DFT results

r2SCAN meta-GGA run on CdMnO2 [R-3m, no. 166], at 10 gigapascals finished: maximum site-projected spin moment = 4.488 Bohr magnetons
r2SCAN meta-GGA run on NbZr2TiO8 [P-4m2] finished: maximum site-projected spin moment = 0.427 Bohr magnetons
r2SCAN meta-GGA run on Cs2Ag3CrO4 [Ibam, no. 72] finished: maximum site-projected spin moment = 1.850 Bohr magnetons
r2SCAN meta-GGA run on Mn [Im-3m], at 6 GPa (remark: doubtful) finished: maximum site-projected spin moment = 1.268 Bohr magnetons; vs measured: Mn (α, I-43m) at ambient pressure: ordered moment = 2.32 μB (for Mn, site I, noncollinear antiferromagnetic state, Freeman-Watson form factor, neutron diffraction)
PBE0 run on bismuth chromite (BiCrO3) [R32, no. 155], under uniaxial strain of -2% in the [0001] direction finished: maximum site-projected spin moment = 2.469 Bohr magnetons; vs measured: unstrained BiCrO3 (monoclinic distorted perovskite, C2/c): ordered moment = 2.55 μB (powder, for Cr, neutron diffraction)
PBE+U run on vanadium monoselenide (VSe) [Cmcm, no. 63] finished: maximum site-projected spin moment = 2.600 Bohr magnetons
DFT (PBE) run on CdMnTe2 [Cmmm, no. 65] finished: maximum site-projected spin moment = 4.060 Bohr magnetons
r2SCAN meta-GGA run on Ba2MnSn2O7 [P-421m, no. 113] finished: maximum site-projected spin moment = 4.460 Bohr magnetons
r2SCAN meta-GGA run on Ag2CoGe2O6 [Fdd2, no. 43] finished: maximum site-projected spin moment = 2.630 Bohr magnetons
HSE03 run on TiHf2NbO8 [C2/m, no. 12] finished: maximum site-projected spin moment = 0.666 Bohr magnetons
DFT (PBE) run on Lu3Fe13C2 [P6/mmm] finished: maximum site-projected spin moment = 2.340 Bohr magnetons
PBE+U run on Na2CoSnO4 [Pc, no. 7] finished: maximum site-projected spin moment = 2.680 Bohr magnetons
SCAN run on manganese(II) iodide (MnI2) [C2/m, no. 12] finished: maximum site-projected spin moment = 4.452 Bohr magnetons; vs measured: MnI2 (CdI2 type, P-3m1): ordered moment = 4.6 μB (for Mn, helimagnetic phase)
HSE03 run on manganese(II) chloride (MnCl2), two-dimensional (2D) nanosheet (remark: not the ground state) finished: maximum site-projected spin moment = 4.552 Bohr magnetons
DFT (PBE) run on V3Au2Zn [I-42d, no. 122] finished: maximum site-projected spin moment = 1.610 Bohr magnetons
SCAN run on CoNi5O6 [P-3m1, no. 164], +1.2% (0001) biaxial strain finished: maximum site-projected spin moment = 2.584 Bohr magnetons
LAK run on Sb2FeAlO6 [C2/m] (remark: doubtful) finished: maximum site-projected spin moment = 2.383 Bohr magnetons
DFT (PBE) run on NiTiO3 [R3c], -1% biaxial strain in the (0001) plane finished: maximum site-projected spin moment = 1.415 Bohr magnetons, strain energy per atom = 2.028 meV per atom, mean in-plane stress σ_∥ (positive = tensile) = -2.956 GPa; vs measured: unstrained NiTiO3 (R-3): ordered moment = 2.25 μB (for Ni)
DFT-LDA run on InFe3O6 [R3, no. 146], +3% (0001) biaxial strain finished: maximum site-projected spin moment = 3.820 Bohr magnetons
DFT (PBE) run on Bi2AlFeO6 [Cm, no. 8], with the lattice vectors of Bi2RuFeO6 finished: maximum site-projected spin moment = 3.899 Bohr magnetons
r2SCAN meta-GGA run on Rb2InVF6 [P-1, no. 2] finished: maximum site-projected spin moment = 1.860 Bohr magnetons
DFT-LDA run on nickel oxide (NiO) [R-3m, no. 166], under uniaxial strain of -2.4% in the [0001] direction finished: maximum site-projected spin moment = 1.161 Bohr magnetons; vs measured: unstrained NiO (R-3m): ordered moment = 1.94 μB (for Ni, 2 K, neutron powder diffraction)
r2SCAN meta-GGA run on Rb3FeV2O8 [P-3m1, no. 164] finished: maximum site-projected spin moment = 4.150 Bohr magnetons
rSCAN run on NiSnV2O8 [C2/m] finished: maximum site-projected spin moment = 1.654 Bohr magnetons
r2SCAN meta-GGA run on KTiHf2O6 [Amm2] finished: maximum site-projected spin moment = 0.904 Bohr magnetons
DFT (PBEsol) run on hexagonal gadolinium oxide, under uniaxial strain of -3% in the [1-100] direction finished: maximum site-projected spin moment = 6.755 Bohr magnetons, strain energy per atom = 4.252 meV per atom, uniaxial stress (tension positive) = -3.380 GPa
r2SCAN meta-GGA run on TlMnZrF7 [Cmcm, no. 63] finished: maximum site-projected spin moment = 4.650 Bohr magnetons
PBE+U run on GdPd2Cd4 [P42/mnm, no. 136] finished: maximum site-projected spin moment = 6.930 Bohr magnetons
DFT (PBE) run on CuCrTiSe4 [Ima2] finished: maximum site-projected spin moment = 2.801 Bohr magnetons
PBE+U run on Gd3Co6Sn5 [Immm, no. 71] finished: maximum site-projected spin moment = 6.970 Bohr magnetons
PBE+U run on Sr3Ca3V5O15 [P1, no. 1] finished: maximum site-projected spin moment = 1.660 Bohr magnetons
PBE+D3(BJ) run on CdSn3Cu2O6 [P4mm, no. 99], (001)-plane biaxial strain: -2.25%, cell clamped out of plane (remark: doubtful) finished: maximum site-projected spin moment = 0.140 Bohr magnetons